{"compound": "Cs₂MgSi", "space_group": "Cmcm", "method": "DFT (r2SCAN)", "volume [Å³/atom]": 42.4}
{"compound": "InGaO₃", "space_group": "Cmc2₁", "system": "+1% (010) biaxial strain", "method": "HSE06+D3", "volume [Å³/atom]": 12.9, "lab value": "unstrained InGaO3 (P63/mmc): volume = 11.42 Å³/atom (diffraction)"}
{"compound": "hexagonal WC", "space_group": "P6̄m2", "method": "hybrid DFT (HSE06)", "density of states within about 0.2 eV of the Fermi level [states/eV per atom]": 0.083}
{"compound": "ZnTlGaSe₂Te₂", "space_group": "C2", "system": "lattice parameters set to ZnInGaSe₂Te₂ values", "method": "PET-OMat-S (machine-learned potential)", "shear modulus (Hill average) [GPa]": 16.17, "Young's modulus (Hill average) [GPa]": 40.97, "Poisson's ratio (Hill average)": 0.267, "longitudinal speed of sound in a polycrystal [km/s]": 2.942, "transverse speed of sound in a polycrystal [km/s]": 1.658, "elastic Debye temperature [K]": 176.0}
{"compound": "Co₅Pd", "space_group": "P3̄m1", "system": "lattice parameters set to Ir₅Pd values", "method": "DFT (r2SCAN)", "magnetic moment [μB/atom]": 1.68}
{"compound": "Al₄As₃Sb", "space_group": "P4̄m2", "method": "DFT-PBEsol", "volume [Å³/atom]": 24.4}
{"compound": "Ca₂Ir₄InGe₃", "space_group": "P4̄m2", "system": "uniaxially strained by -3.6% along [001]", "method": "DFT (r2SCAN)", "calculated band gap [eV]": 0.00}
{"compound": "CsReCl₆", "space_group": "R3̄m", "method": "TPSS", "magnetic moment [μB/atom]": 0.25}
{"compound": "La₄Pd₃Rh", "space_group": "P1̄", "system": "+2% (001) biaxial strain", "method": "hybrid DFT (HSE06)", "density of states within about 0.4 eV of the Fermi level [states/eV per atom]": 0.576, "energy relative to the unstrained cell [meV/atom]": 5.718, "mean in-plane stress, positive in tension [GPa]": 1.750}
{"compound": "PdInF₆", "space_group": "P2/c", "method": "DFT-PBEsol", "density of states within about 0.4 eV of the Fermi level [states/eV per atom]": 0.360, "energy relative to the P-1 order [meV/atom]": -36.27}
{"compound": "Hf₂NbB₄", "space_group": "Immm", "method": "MS0", "formation energy [eV/atom]": -0.76}
{"compound": "C₃NH₅Br", "system": "2D form", "method": "rVV10", "remark": "doubtful", "hole mass (harmonic mean over directions) [m_e]": 4.699}
{"compound": "Cd₂Zn₄SeTe₅", "space_group": "P3m1", "method": "DFT-PBEsol", "elastic constant C33 [GPa]": 90.94, "elastic constant C44 [GPa]": 17.12, "Poisson's ratio (Hill average)": 0.319, "longitudinal speed of sound in a polycrystal [km/s]": 3.599, "transverse speed of sound in a polycrystal [km/s]": 1.854, "elastic Debye temperature [K]": 201.7}
{"compound": "MnFe₃Co₂Pd₂", "space_group": "Amm2", "system": "under 15 GPa pressure", "method": "PBEsol+DMFT", "calculated band gap [eV]": 0.00}
{"compound": "MnS", "space_group": "P4₂/mnm", "system": "under 7.5 GPa pressure", "method": "hybrid DFT (HSE06)", "largest spin moment on one atom [μB]": 3.995, "lab value": "MnS (α, Fm-3m) at ambient pressure: ordered moment = 5 μB (for Mn, low temperature, neutron diffraction)"}
{"compound": "SrCo₂O₃", "space_group": "Cmmm", "method": "PET-OMat-S (machine-learned potential)", "lowest optical phonon at the zone centre (negative if imaginary) [cm⁻¹]": 124.0}